DFT results

half-Heusler NbFeSb was studied in HSE, where its calculated minimum direct band gap equals 2.12 eV.
Experimentally, CdMnTe2 (alloy, F-43m) has a band gap of 2.2 eV (293 K, optical absorption edge) and a band gap of 2.1 eV (293 K, optical absorption edge). CdMnTe2 (R3m) was studied in r²SCANh, where its calculated minimum direct band gap equals 2.31 eV, its calculated E<sub>g</sub>^SOC equals 2.15 eV, its mass density equals 5.23 g/cc and its energy relative to the most stable decomposition products equals 4 meV atom⁻¹.
Experimentally, In3AlP4 (alloy, P63mc) has a band gap of 2.05 eV (nanostructure, 300 K, cathodoluminescence). Within HSE, In<sub>3</sub>AlP<sub>4</sub> (I-42m) is found to have a calculated minimum direct band gap of 2.00 eV, a mass density of 4.24 g/cc and an energy relative to the most stable decomposition products of 5 meV atom⁻¹.
Within HSE, antiperovskite Ca3BiN (Pm-3m) is found to have a calculated minimum direct band gap of 1.05 eV and a calculated E<sub>g</sub>^SOC of 0.63 eV.
Mg3MnO4 (Cmmm) was studied in r²SCAN+U, where its calculated minimum direct band gap equals 3.06 eV.
Within HSE, BaPt2P3 (P21/c) is found to have a calculated minimum direct band gap of 0.87 eV and a calculated E<sub>g</sub>^SOC of 0.46 eV.
Within HSE, RaSrNBr (R-3m) is found to have a calculated minimum direct band gap of 2.31 eV and a calculated E<sub>g</sub>^SOC of 2.10 eV.
In<sub>2</sub>GeTe (I-42d) was studied in HSE, where its calculated minimum direct band gap equals 0.40 eV.
Cu2CdSiSe4 (Pmn21) was studied in HSE, where its calculated minimum direct band gap equals 1.58 eV, its mass density equals 5.32 g/cc and its energy relative to the most stable decomposition products equals -23 meV atom⁻¹.
Within HSE, Te17Se12 (P1) is found to have a calculated minimum direct band gap of 1.03 eV.
SrY<sub>2</sub>Te<sub>4</sub> (P2/m) was studied in HSE, where its calculated minimum direct band gap equals 1.33 eV.
Within HSE, Ba<sub>2</sub>CuO<sub>2</sub>Br (R-3m) is found to have a calculated minimum direct band gap of 3.82 eV.
antifluorite Li<sub>2</sub>S was studied in HSE, where its calculated minimum direct band gap equals 5.40 eV.
Rb<sub>2</sub>Te<sub>2</sub> (Pbam) was studied in HSE, where its calculated minimum direct band gap equals 1.74 eV.
Within HSE, MgGaF5 (C2221) is found to have a calculated minimum direct band gap of 8.44 eV.
K<sub>2</sub>S<sub>2</sub> (P-62m) was studied in HSE, where its calculated minimum direct band gap equals 2.95 eV.
When AgBi3S5 (C2/m) is measured, the band gap is 0.6 eV (polycrystal, 295 K, diffuse reflectance absorption edge) and the density is 6.8 g/cm³ (pycnometer). pavonite (AgBi<sub>3</sub>S<sub>5</sub>) was studied in HSE, where its calculated minimum direct band gap equals 1.20 eV, its mass density equals 6.57 g/cc and its energy relative to the most stable decomposition products equals -1 meV atom⁻¹.
Within HSE, BaSb<sub>2</sub>Se<sub>4</sub> (P2<sub>1</sub>/c) is found to have a calculated minimum direct band gap of 1.93 eV.
Cu<sub>2</sub>InAlSe<sub>4</sub> (I-4) was studied in HSE, where its calculated minimum direct band gap equals 1.50 eV, its mass density equals 5.19 g/cc and its energy relative to the most stable decomposition products equals 3 meV atom⁻¹.
Within r²SCAN+U+rVV10, Co(NO<sub>3</sub>)<sub>2</sub>·2H<sub>2</sub>O (P2<sub>1</sub>/c) is found to have a calculated minimum direct band gap of 3.38 eV.
La<sub>3</sub>YO<sub>6</sub> (R-3) was studied in HSE, where its calculated minimum direct band gap equals 5.40 eV, its mass density equals 5.75 g/cc and its energy relative to the most stable decomposition products equals 1 meV atom⁻¹.
When CuWO4 (P-1) is measured, the band gap is 2.3 eV (triclinic, wolframite-related, 300 K, optical absorption). triclinic CuWO<sub>4</sub> was studied in r²SCAN, where its calculated minimum direct band gap equals 1.30 eV and its calculated E<sub>g</sub>^SOC equals 1.26 eV.
Within HSE, MgCr<sub>2</sub>Se<sub>4</sub> (Fd-3m) is found to have a calculated minimum direct band gap of 2.16 eV.
Within HSE, ZnGaAsS (Pmn2<sub>1</sub>) is found to have a calculated minimum direct band gap of 2.01 eV.
Cs<sub>3</sub>OCl (Pnma) was studied in HSE, where its calculated minimum direct band gap equals 2.91 eV.
Within HSE, K<sub>2</sub>NaAlP<sub>2</sub> (Ibam) is found to have a calculated minimum direct band gap of 2.64 eV.
Within HSE, Li5ScCl8 (Cmmm) is found to have a calculated minimum direct band gap of 5.62 eV.
K<sub>6</sub>Si<sub>2</sub>OS<sub>6</sub> (P2<sub>1</sub>/c) was studied in HSE, where its calculated minimum direct band gap equals 4.33 eV.
Within HSE, Cs<sub>3</sub>AsS<sub>4</sub> (I-43m) is found to have a calculated minimum direct band gap of 3.49 eV.
barite-type BaBeF<sub>4</sub> was studied in HSE, where its calculated minimum direct band gap equals 10.18 eV.
Within HSE, alpha-BaCu<sub>4</sub>S<sub>3</sub> is found to have a calculated minimum direct band gap of 1.68 eV and a calculated E<sub>g</sub>^SOC of 1.68 eV.
Experiment gives OsSbS (P21/c) a band gap of 1.2 eV (thermal gap, from data above 700 K, resistivity vs temperature) and a band gap of 1.2 eV (powder, 300 K, handbook value). OsSbS (P2<sub>1</sub>/c) was studied in HSE, where its calculated minimum direct band gap equals 2.06 eV and its calculated E<sub>g</sub>^SOC equals 1.83 eV.